We ran LDA on the (10-10) WMo2 surface (P-3m1, no. 164) (t_film = 7.6 Å) and found that its WF is 4.5 eV.
We ran PBEsol on a neutral Al antisite on the Ga site (site 1 of 2) in ordered In0.25Ga0.5Al0.25Sb (P1, no. 1) (supercell size: 32 atoms) and found that its calculated gap between the highest occupied and lowest unoccupied levels is 0.000 eV.
When the (11-20) Li3InGa surface (R3m, no. 160) (t_film = 4.5 Å) is calculated with PBE, the calculated bandgap is 0.0 eV.
We ran MACE-MPA-0 (machine-learned potential) on Pt3PdBi7Sb (R3, no. 146) and found that its atomic volume is 26 Å³ per atom.
We ran PET-OMAD-S (machine-learned potential) on a neutral missing Pt atom (next to 4 S and 2 Se) in Pt3S2Se4 (C2/m, no. 12) (27-atom cell, μ_i = μ_i(pure element)) (remark: doubtful: it includes the strain energy of another functional's geometry) and found that its ΔE_f is 3.3 eV.
When the (010) surface of InGaPAs (Cm) (6.2 Å film) is calculated with PW91, the ionisation energy is 5.1 eV.
When HfPt2S5Te (Cm) is calculated with optB88-vdW, the atomic volume is 22 Å³ per atom.
We ran r2SCAN+rVV10 on the (010) CoNiF4 surface (Cmmm, no. 65) (t_film = 13.3 Å) and found that its magnetic moment per atom is 0.8 Bohr magnetons per atom.
We ran rSCAN on Ta2N (P-31m) and found that its N(E) within ~0.4 eV of E_F is 0.345 states/eV per atom.
Experiment gives Sb2Ge3O9 (P63/m) a volume of 14.83 Å³/atom (diffraction). When Sb2Ge3O9 (P63/m, no. 176) is calculated with r2SCAN+D3(BJ), the atomic volume is 15 Å³ per atom.
When a neutral Te vacancy (4-fold site) in MgY2Te4 (P-6m2) (28-atom cell, from the pure elements) is calculated with PBEsol (remark: doubtful: it includes the strain energy of another functional's geometry), the ΔE_f is 3.7 eV.
When a neutral missing Si atom in ThSi (P63/mmc, no. 194) (supercell size: 32 atoms) is calculated with r2SCAN+SOC, the N(E) within ~0.4 eV of E_F is 0.440 states/eV per atom.
We ran HSE03 on the (11-20) ordered Cd0.5Zn0.5S surface (P3m1, no. 156) (t_film = 7.9 Å) and found that its calculated bandgap is 3.1 eV.
When S incorporated on the P sublattice in WP (P-6m2, no. 187) (5.56% S-doped) is calculated with PBEsol, the N(E) within ~0.4 eV of E_F is 0.372 states/eV per atom.
We ran r2SCAN on the (100) ThGe2 surface (Cmmm, no. 65) (t_film = 8.0 Å) and found that its N(E) within ~0.2 eV of E_F is 0.864 states/eV per atom.
We ran PBEsol on a neutral missing Co atom in CoNi2Si6 (Immm, no. 71) (36-atom cell, μ_i = μ_i(pure element)) and found that its ΔE_f is 3.3 eV.
When Sb incorporated on the Pb sublattice in La5Pb3 (P63/mcm, no. 193) (1-in-12 replacement) is calculated with PBE, the substitution energy E_sub is -1.2 eV.
We ran PBEsol on the neutral O interstitial in ordered Cs0.5K0.5Ag2Cl2I0.5Br0.5 (Pm, no. 6) (supercell size: 24 atoms) and found that its maximum change in position of a host atom is 0.747 Å.
When the (110) ordered Al0.5Ga0.5As surface (P4/mmm, no. 123) (t_film = 13.4 Å) is calculated with PET-OMat-S (machine-learned potential), the surface energy σ is 0.3 J/m^2.
When an isolated sheet of PVC2 is calculated with PBEsol, the EA is 6.0 eV.
We ran PBEsol on As incorporated on the C sublattice (next to 4 Sn) in ordered SnSi1.5Ge0.5C2 (Cm, no. 8) (1-in-12 replacement) and found that its unit-cell parameter a is 5.976 Å, its b is 3.448 Å, its c-axis lattice parameter is 14.70 Å, its doped-site bond distance d_avg, averaged over the 4 nearest neighbours is 2.498 Å and its relative change in mean atomic volume is 4.548 %.
When YScInN3 (I4mm, no. 107) is calculated with r2SCAN, the atomic volume is 13 Å³ per atom.
When Ga incorporated on the Sn sublattice in 1T-SnS2 (biaxial ε_∥ = +1.6% on (0001), 25% Ga) is calculated with PBE+D3(BJ), the unit-cell parameter a is 3.728 Å, the c-axis lattice parameter is 5.282 Å, the doped-site bond distance d_avg, averaged over the 6 nearest neighbours is 2.514 Å and the relative change in mean atomic volume is -7.590 %.
Experiment gives bulk SiO2 (phase not stated) a band gap of 9.0 eV (300 K). We ran HSEsol on the (001) cristobalite SiO2 surface (P41212, no. 92) (t_film = 8.6 Å) and found that its calculated bandgap is 5.5 eV.
We ran r2SCAN+D3(BJ)-ATM on the (100) surface of Nb2MoN3 (Cmcm) (4.4 Å film) (remark: doubtful: it includes the strain energy of another functional's geometry) and found that its surface energy σ is 3.0 J/m^2.
When an isolated sheet of Si3H (P-3m1, no. 164) (2-layer) is calculated with rev-vdW-DF2, the EA is 4.0 eV.
We ran PBEsol on Si incorporated on the As sublattice (site 2 of 5) in In4Ga2PAs5 (P3m1, no. 156) (1-in-15 replacement) and found that its calculated gap between the highest occupied and lowest unoccupied levels is 0.000 eV.
We ran optB86b-vdW on BiSbTe3 (R3m, no. 160) (remark: doubtful: it includes the strain energy of another functional's geometry) and found that its formation energy per atom is -0.2 eV/atom.
When InGa2N3 (P3m1) is calculated with PBE, the calculated widest DOS gap near the Fermi level E_F is 0.250 eV and the calculated gap between the highest occupied and lowest unoccupied levels is 0.250 eV.
We ran PBEsol on the (110) TaP surface (I41md, no. 109) (t_film = 4.7 Å) and found that its WF is 4.6 eV.
We ran r2SCAN+D3(BJ)-ATM on Zr incorporated on the Hf sublattice (10-fold site) in a sheet of ordered HfTe1.5S1.5 (+1% in-plane biaxial strain, 8.33% Zr doping) and found that its WF is 4.8 eV.
We ran PBE on a (111) slab of In (approximately 8 Å thick) and found that its WF is 3.8 eV.